Calculated properties

r2SCAN+rVV10 gives SrO2 (strontium oxide) (I4/mmm, tetragonal) a volume of 13.7 Å³ per atom. Measurements on SrO2 (I4/mmm) find a volume of 13.76 Å³/atom (diffraction).
HSE06+D3 predicts that BaCd2As2 (barium cadmium arsenide) (I4/mmm, tetragonal) has a calculated least direct gap of 0.45 eV, a calculated band gap with spin-orbit coupling of 0.19 eV, a density of 6.84 g/cm³ and an energy above competing phases of 48 meV/atom. As measured, BaCd2As2 (CaAl2Si2-type trigonal, P-3m1) has a band gap of 0.4 eV (ceramic, four-probe electrical resistivity versus temperature). As measured, BaCd2As2 (P-3m1) has a band gap of 0.73 eV (powder, photoluminescence).
r2SCAN predicts that VW intermetallic (Pm-3m, cubic) has a calculated band gap of 0.00 eV.
r2SCAN+rVV10 predicts that Rb2TlP7 (rubidium thallium phosphide) (Cc, monoclinic) has a bulk modulus of 14 GPa.
r2SCAN+rVV10 gives Bi2Nb3Te5 (R3m) a bulk modulus of 97 GPa.
r2SCAN gives the (100) surface plane of HfSn3O8 (hafnium tin oxide) (Cmmm, orthorhombic) a surface energy of 1.33 J/m².
r2SCAN+U gives MoO3 (molybdenum oxide) (I4/m, tetragonal) (temperature: 300) a lattice thermal conductivity along c at 300 K by the Boltzmann equation in r2SCAN+U of 8.80 W/(m K).
strained cells' levels (r2SCAN, without spin-orbit coupling) predicts that CuGa3P2Se2 (P-4m2, tetragonal) has an electrons' deformation potential of 6.5 eV.
the Boltzmann equation for a metal (r2SCAN, scaled by Ziman's formula, with PBEsol's spin-orbit correction) predicts that L12 HfAl3 (Pm-3m) (spin-orbit: if heavy) has a phonon-limited resistivity at 77 K by Ziman's formula in r2SCAN, with any correction for spin-orbit coupling of 1.07 μΩ cm.
HSE06 gives Na3Li2SrNbNiAs4 (P1, triclinic) a calculated least direct gap of 0.99 eV.
r2SCANh gives AlRe3O12 (aluminum rhenium oxide) (R3, rhombohedral) a calculated least direct gap of 5.50 eV, a density of 4.68 g/cm³ and an energy above competing phases of 8 meV/atom.
Eliashberg theory (on r2SCAN's linear response, with PBEsol's spin-orbit correction) gives Li2Hf3N4 (R-3m) (spin-orbit: if heavy) a superconducting temperature by isotropic Eliashberg theory of 15.1 K, a superconducting temperature by anisotropic Eliashberg theory in r2SCAN, with any correction for spin-orbit coupling of 16.5 K, an electron-phonon coupling λ of 1.12, a logarithmic mean energy of the phonons that couple in r2SCAN, with any correction for spin-orbit coupling of 19.2 meV, a Sommerfeld coefficient γ in r2SCAN, with any correction for spin-orbit coupling of 10.13 mJ/(mol K²) and a London penetration depth without defects in r2SCAN, with any correction for spin-orbit coupling of 65 nm.
r2SCAN+rVV10 gives Rb2Pt intermetallic (Pn-3m, cubic) a density of 3.50 g/cm³, an energy above competing phases of 506 meV/atom and a cohesive energy of 2.20 eV/atom.
r2SCAN+rVV10 predicts that TmAuTe2 (C2/m) has a formation energy of -0.92 eV per atom.
r2SCAN+rVV10 predicts that the (11-20) surface of ClO3F (R3m) has a surface energy of 0.07 J/m².
r2SCAN+rVV10 gives Sr8Bi4OF2 (I4/mmm, tetragonal) a formation energy of -2.03 eV per atom.